| formula | symmetry | case | observed | method | remark | result |
|---|---|---|---|---|---|---|
| ZrSiC2 | P3m1 | Hf substitutional on Zr (site 1 of 2), 1 in 8 | - | mBJ | - | theoretical largest energy gap near the Fermi level 1.403 eV; theoretical E_gap (HOMO-LUMO) 1.403 eV |
| Y2TaNbO8 | C2 | - | - | TPSS | - | theoretical largest energy gap near the Fermi level 3.819 eV; theoretical E_gap (HOMO-LUMO) 3.819 eV |
| tetragonal thallium indium diselenide | I4/mcm | Zn substitutional on In, 1 in 8 | undoped TlInSe2 (I4/mcm): band gap 1.1 eV | WC | - | theoretical largest energy gap near the Fermi level 0.460 eV; theoretical E_gap (HOMO-LUMO) 0.000 eV |
| monoclinic sodium hydroxide | P2_1/m | - | - | HSE06+D3(BJ)-ATM | - | theoretical largest energy gap near the Fermi level 4.826 eV; theoretical E_gap (HOMO-LUMO) 4.826 eV |
| TiSi6C7 | R3m | B substitutional on C (site 3 of 7), 4.76% B | - | SCAN | - | theoretical largest energy gap near the Fermi level 0.680 eV; theoretical E_gap (HOMO-LUMO) 0.680 eV |
| w-boron nitride | - | Zn substitutional on B, 1 in 24 | undoped BN (hexagonal, P63/mmc): band gap 6.5 eV (approximate) | PBE | - | theoretical largest energy gap near the Fermi level 5.078 eV; theoretical E_gap (HOMO-LUMO) 0.000 eV |
| Mg3ZnSiGeO8 | P3m1 | - | - | WC | - | theoretical largest energy gap near the Fermi level 3.386 eV; theoretical E_gap (HOMO-LUMO) 3.386 eV |
| 3R-LaCuO2 | - | Zn substitutional on Cu, 25% Zn | - | PBEsol0 | doubtful: the run may have ended in a false, metastable or unconverged electronic or spin state | theoretical largest energy gap near the Fermi level 2.730 eV; theoretical E_gap (HOMO-LUMO) 0.000 eV |
| Ba3Hf2SnO9 | P4/mmm | N substitutional on O (site 2 of 4), 11.1% N | - | SCAN | - | theoretical largest energy gap near the Fermi level 2.227 eV; theoretical E_gap (HOMO-LUMO) 0.000 eV |
| K6Si2O7 | P2_1/c | neutral O vacancy (site 2 of 4), 30-atom cell | - | PBEsol | - | theoretical largest energy gap near the Fermi level 2.247 eV; theoretical E_gap (HOMO-LUMO) 2.247 eV |
| Pb2SSe | P3m1 | neutral Se-on-S antisite, 36-atom cell | undoped PbS0.5Se0.5 (alloy, Fm-3m): band gap 0.33 eV (300 K) | HSE06 | - | theoretical largest energy gap near the Fermi level 1.605 eV; theoretical E_gap (HOMO-LUMO) 1.605 eV |
| CuPt-ordered GaP0.5As0.5 | - | - | GaP0.5As0.5 (alloy, F-43m): band gap 2.0 eV (300 K) | PBEsol+D3(BJ) | - | theoretical largest energy gap near the Fermi level 1.064 eV; theoretical E_gap (HOMO-LUMO) 1.064 eV |
| LaYAl2O6 | R32 | - | - | RPBE | - | theoretical largest energy gap near the Fermi level 4.593 eV; theoretical E_gap (HOMO-LUMO) 4.593 eV |
| wurtzite cadmium selenide | - | - | band gap 1.7 eV (hexagonal) | HSE06@PBE | - | theoretical largest energy gap near the Fermi level 1.533 eV; theoretical E_gap (HOMO-LUMO) 1.533 eV |
| ordered Ge1.5Si1.5N4 | P-6 | Al substitutional on Ge, 1 in 6 | - | revPBE | doubtful: the moment doesn't fit the electron count, so bands are partly filled on this k-mesh | theoretical largest energy gap near the Fermi level 3.418 eV; theoretical E_gap (HOMO-LUMO) 0.000 eV |
| ordered W0.5Mo0.5Se2 | P-3m1 | - | W0.5Mo0.5Se2 (monolayer, P63/mmc): optical gap 1.63 eV (monolayer, 12 K, photoluminescence) | PBE | - | theoretical largest energy gap near the Fermi level 0.889 eV; theoretical E_gap (HOMO-LUMO) 0.889 eV |
| InGa2AlO6 | Cm | Cd substitutional on Ga (site 1 of 2), 1 in 6 | - | HSE03 | - | theoretical largest energy gap near the Fermi level 3.000 eV; theoretical E_gap (HOMO-LUMO) 0.000 eV; net spin magnetic moment per cell 1 μ_B; maximum local spin moment 0.265 μ_B |
| C | Ia-3 | Ga substituting for C, 1 in 32 | undoped C (phase not stated): band gap 5.2 eV | PW91 | - | theoretical largest energy gap near the Fermi level 1.416 eV; theoretical E_gap (HOMO-LUMO) 0.000 eV |
| Y2ScAlN4 | P2/m | neutral Al-on-Y antisite (site 1 of 2), 32-atom cell | - | HSE06 | - | theoretical largest energy gap near the Fermi level 1.612 eV; theoretical E_gap (HOMO-LUMO) 1.612 eV |
| SnSi3 | Cmcm | - | - | HSE06@PBE | - | theoretical largest energy gap near the Fermi level 0.759 eV; theoretical E_gap (HOMO-LUMO) 0.759 eV |
| BeSiP2 | R3m | B substitutional on Si, 14.3% B | - | PBE | - | theoretical largest energy gap near the Fermi level 0.212 eV; theoretical E_gap (HOMO-LUMO) 0.000 eV |
| SnPtS2Se2 | P3m1 | - | - | B3LYP | - | theoretical largest energy gap near the Fermi level 1.169 eV; theoretical E_gap (HOMO-LUMO) 1.169 eV |
| Zn2SeTe | R3m | - | ZnSe0.5Te0.5 (alloy, F-43m): band gap 2.3 eV | HSE06 | - | theoretical largest energy gap near the Fermi level 1.586 eV; theoretical E_gap (HOMO-LUMO) 1.586 eV |
| CdS | P-3m1 | Sb substituting for Cd, 1 in 18 | undoped CdS (phase not stated): band gap 2.42 eV (direct, bulk) | B3LYP | - | theoretical largest energy gap near the Fermi level 0.855 eV; theoretical E_gap (HOMO-LUMO) 0.000 eV; net spin magnetic moment per cell 0.999 μ_B; maximum local spin moment 0.061 μ_B |